Mg3 O5 Zn2 (No. 12) | DFT-LDA | minimum nearest-neighbour distance 2.067 angstrom
cubic double perovskite Ba2CaMoO6 | r2SCAN meta-GGA (remark: doubtful) | hole effective mass (harmonic mean over directions) 1.869 m_e
Nb1 O2 (No. 194), two-dimensional structure, 2 layers | PBE+D3(BJ) | mean nearest-neighbor separation 2.076 angstrom | distance between the outermost atomic planes 7.152 angstrom | average layer spacing d_avg 4.798 angstrom
Cd1 S3 Se1 Zn3 (No. 160), antimony replacing cadmium, 1 in 4 | DFT-LDA | calculated largest spacing between adjacent energy levels near the Fermi level 1.086 eV | calculated occupied-unoccupied gap 0.000 eV
InGaSe2 (P-6m2), Hg substituting for In, 1 in 8 | optB88-vdW (remark: doubtful: the moment doesn't fit the electron count, so bands are partly filled on this k-mesh) | total spin magnetic moment of the cell 0.556 Bohr magnetons | highest spin magnetic moment among all atomic sites 0.026 Bohr magnetons
Ga1 Li2 Rh1 (No. 216), neutral gallium vacancy, 32-atom cell | DFT (PBEsol) | D(E) averaged from about 0.4 eV below to about 0.4 eV above EF 0.316 states/eV per atom
demicheleite-(Br) (BiSBr) (No. 62) | PBE+D3(BJ) | ρ_calc 6.628 g/cc | mean nearest-neighbor separation 2.768 angstrom | unit-cell edge length a 8.160 angstrom | unit cell dimension b 4.054 angstrom | lattice parameter c 9.723 angstrom | mean interatomic distance between bismuth and its 5 nearest neighbouring atoms 2.835 angstrom [observed: density = 6.83 g/cm³ (298 K, X-ray), a = 8.155, b = 4.064, c = 9.86 Å (powder X-ray diffraction, on the paper's own axes)]
Ga1 N2 Sc1 (No. 156), (11-20) facet, 5.1 Å film | DFT (PBE) | valence band maximum below the vacuum level 4.4 eV